Computed values

Formula	Space group	Theory	Cell volume per atom [Å³ per atom]	expt.
strontium copper oxide SrCu<sub>3</sub>O<sub>4</sub>	Pm-3n, #223	r2SCAN+U	11.4	-
Cs-Sr-Ca-Bi compound Cs<sub>2</sub>SrCaBi<sub>2</sub>	P-4m2, #115	r2SCAN+rVV10	46.8	-
CaPbCu2F8	I-4	r2SCAN+U	13.8	-
Ni-Pd-Pt compound Ni<sub>2</sub>Pd<sub>6</sub>Pt	C2/m, #12	r2SCAN	14.2	-
terbium iron phosphide Tb<sub>2</sub>Fe<sub>12</sub>P<sub>7</sub>	Pm, #6	r2SCAN	12.9	-
lead zirconium oxide PbZrO<sub>3</sub>	R-3, #148	r2SCAN+rVV10	16.4	PbZrO3 (Pbam): volume 14.27 Å³/atom (100 K, diffraction)
titanium iridium nitride Ti<sub>2</sub>IrN	R-3m, #166	r2SCAN	12.3	-
C9H16N2O3	P-1	r2SCAN+rVV10	8.1	-
La-Zn-Ga compound La<sub>3</sub>Zn<sub>3</sub>Ga<sub>8</sub>	C2/m, #12	r2SCAN	20.1	-
rhodium palladium antimonide Rh<sub>2</sub>PdSb	P4/mmm, #123	r2SCAN	15.4	-
thallium cadmium iron bromide TlCdFe<sub>2</sub>Br<sub>8</sub>	P1, #1	r2SCAN+U+rVV10	32.0	-
Rb2B2Se7	C2/c	r2SCAN+rVV10	27.5	volume 27.76 Å³/atom (diffraction)
Ti2VSn	Ama2	r2SCAN	17.3	-
LaMg6Ag6	Immm	r2SCAN	20.4	-
Y-Pt-Cu-Ga compound Y<sub>2</sub>PtCu<sub>3</sub>Ga<sub>4</sub>	P-4m2, #115	r2SCAN	17.1	-
lead mercury chloride Pb<sub>2</sub>HgCl<sub>6</sub>	Pnnm, #58	r2SCAN+rVV10	30.5	-
NiPt(CN)<sub>6</sub>	Fm-3m, #225	r2SCAN	20.1	-
rubidium barium neptunium oxide RbBaNpO<sub>4</sub>	I4mm, #107	r2SCAN	18.7	-
hafnium zirconium phosphide HfZrP<sub>2</sub>	P-6m2, #187	r2SCAN	18.3	-
Sr-Ca-Cu compound Sr<sub>3</sub>CaCu<sub>2</sub>	C2/m, #12	r2SCAN	36.6	-
strontium palladium antimonide Sr<sub>3</sub>Pd<sub>6</sub>Sb<sub>5</sub>	Pmmn, #59	r2SCAN	23.1	-
ZnNi<sub>2</sub>AsO<sub>6</sub>	P1, #1	r2SCAN+U	9.7	-
La<sub>5</sub>As<sub>4</sub>Te	C2/m, #12	r2SCAN+rVV10	30.2	-
Ca<sub>4</sub>ZnFe<sub>3</sub>Si<sub>8</sub>O<sub>24</sub>	P2, #3	r2SCAN+U	11.3	-